{"formula": "Cs2ClBr", "sg": "P4/mmm", "xc": "DFT-PBEsol", "static dielectric constant ε0": 8.2}
{"formula": "monoclinic KO3Cl", "sg": "P21/m, #11", "xc": "DFT-PBEsol", "static dielectric constant ε0": 5.1, "measured": "static permittivity = 5.1 (298 K, at 60 MHz)"}
{"formula": "HfSi3O8", "sg": "C222, #21", "xc": "DFT-PBEsol", "static dielectric constant ε0": 13.6}
{"formula": "Mg2ZrGeO6", "sg": "R3", "xc": "DFT-PBE", "static dielectric constant ε0": 15.6}
{"formula": "ScAl5N6", "sg": "C2/m", "case": "+1% uniaxial strain along [010]", "xc": "DFT-PBEsol", "static dielectric constant ε0": 24.5}
{"formula": "HfSiC2", "sg": "P63mc, #186", "case": "on the lattice of TiSiC2", "xc": "DFT-PBEsol", "remark": "doubtful", "static dielectric constant ε0": 17.1}
{"formula": "zinc-blende ZnO", "case": "-3% biaxial strain in the (110) plane", "xc": "DFT-PBEsol", "remark": "doubtful", "static dielectric constant ε0": 10.9, "measured": "unstrained ZnO (P63mc): static permittivity = 8.75"}
{"formula": "indium oxybromide (InOBr)", "sg": "Pmmn, #59", "case": "+1.5% uniaxial strain along [010]", "xc": "PBE+D3(BJ)", "static dielectric constant ε0": 8.3}
{"formula": "AlBN2", "sg": "P3m1, #156", "xc": "DFT-PBE", "static dielectric constant ε0": 10.7}
{"formula": "PbSrF4", "sg": "R-3m, #166", "xc": "DFT-PBEsol", "static dielectric constant ε0": 16.0}
{"formula": "PbFCl-type BaFBr", "xc": "DFT-PBEsol", "static dielectric constant ε0": 9.1}
{"formula": "KNaLi2Se2", "sg": "P4mm", "case": "-2% biaxial strain in the (001) plane", "xc": "DFT-PBE", "static dielectric constant ε0": 10.3}
{"formula": "bismuth antimonate (BiSbO4)", "sg": "Cmmm, #65", "case": "+2.4% uniaxial strain along [010]", "xc": "DFT-PBE", "static dielectric constant ε0": 30.4, "measured": "unstrained BiSbO4 (C2/c): static permittivity = 19.3 (powder, microwave dielectric measurement)"}
{"formula": "Rb4TiSe4", "sg": "P-43m, #215", "xc": "DFT-PBEsol", "static dielectric constant ε0": 7.7}
{"formula": "fluorite-type mercuric fluoride", "xc": "DFT-PBEsol", "remark": "doubtful", "static dielectric constant ε0": 11.0}
{"formula": "spinel magnesium orthogermanate", "xc": "DFT-PBEsol", "static dielectric constant ε0": 8.4}
{"formula": "InAlN2", "sg": "P3m1", "case": "+1.5% uniaxial strain along [0001]", "xc": "DFT-PBEsol", "remark": "doubtful", "static dielectric constant ε0": 11.3}
{"formula": "SrSnO2", "sg": "R3m, #160", "xc": "DFT-PBE", "static dielectric constant ε0": 17.4}
{"formula": "c-zirconia", "case": "at 10 GPa", "xc": "DFT-PBE", "static dielectric constant ε0": 36.4, "measured": "ZrO2 (cubic, Fm-3m) at ambient pressure: static permittivity = 29.3"}
{"formula": "thallium chloride (TlCl)", "sg": "Fm-3m, #225", "xc": "DFT-PBE", "static dielectric constant ε0": 23.7, "measured": "TlCl (cubic, Pm-3m): static permittivity = 32.7"}
{"formula": "NaCl-type lithium hydride", "case": "+5.4% shear strain between [110] and [001]", "xc": "DFT-PBE", "static dielectric constant ε0": 14.8, "measured": "unstrained LiH (Fm-3m): static permittivity = 12.9 (table mostly at 300 K)"}
{"formula": "bronze-phase titanium dioxide", "xc": "DFT-PBEsol", "static dielectric constant ε0": 31.0, "measured": "TiO2 (rutile, P42/mnm): static permittivity = 173 (single crystal, along the principal crystal axis)"}
{"formula": "γ-triphosphorus pentanitride", "sg": "Imm2, #44", "case": "at 4 GPa", "xc": "DFT-PBEsol", "static dielectric constant ε0": 10.5, "measured": "P3N5 (amorphous): static permittivity = 4.4 (film, 298 K, plasma-deposited, independent of frequency)"}
{"formula": "Ba2CuO2Cl", "sg": "R-3m, #166", "case": "+1% biaxial strain in the (0001) plane", "xc": "DFT-PBEsol", "static dielectric constant ε0": 9.0}